First-principles data

α-vanadium(V) oxide [#59] | vdW-DF3-opt2 | a 3.544 Å | lattice parameter b 11.631 Å | unit-cell edge length c 4.280 Å; vs measured: a = 11.51, c = 4.37 Å (single crystal, on the paper's own axes)
Na3Li(SO4)2·6H2O [R3c] | BLYP | a 8.627 Å | unit-cell edge length c 30.920 Å; vs measured: a = 8.44, c = 30.19 Å
CsAg5Te3 [#136] | DFT (r2SCAN) | a 14.787 Å | unit-cell edge length c 4.605 Å; vs measured: a = 14.672, c = 4.601 Å (diffraction)
Ta4AlC3 MAX phase | vdW-DF2 | a 3.194 Å | unit-cell edge length c 24.525 Å; vs measured: a = 3.09, c = 23.7 Å (β)
ThCr2Si2-type BaPd2As2 | B3LYP | a 4.601 Å | unit-cell edge length c 10.591 Å; vs measured: a = 4.489, c = 10.322 Å (ThCr2Si2-type tetragonal, single crystal, 300 K, powder X-ray diffraction)
gallium trifluoride [#167] | revTPSS | a 5.069 Å | unit-cell edge length c 13.183 Å; vs measured: a = 5, c = 12.97 Å (VF3 type)
holmium cobaltite [#62] | vdW-DF2 | a 5.613 Å | lattice parameter b 7.524 Å | unit-cell edge length c 5.247 Å; vs measured: a = 5.416, b = 7.375, c = 5.144 Å (diffraction, on the paper's own axes)
cubic Laves phase NdIr2 | DFT-PBE | a 7.687 Å; vs measured: a = 7.605 Å (C15 Cu2Mg type)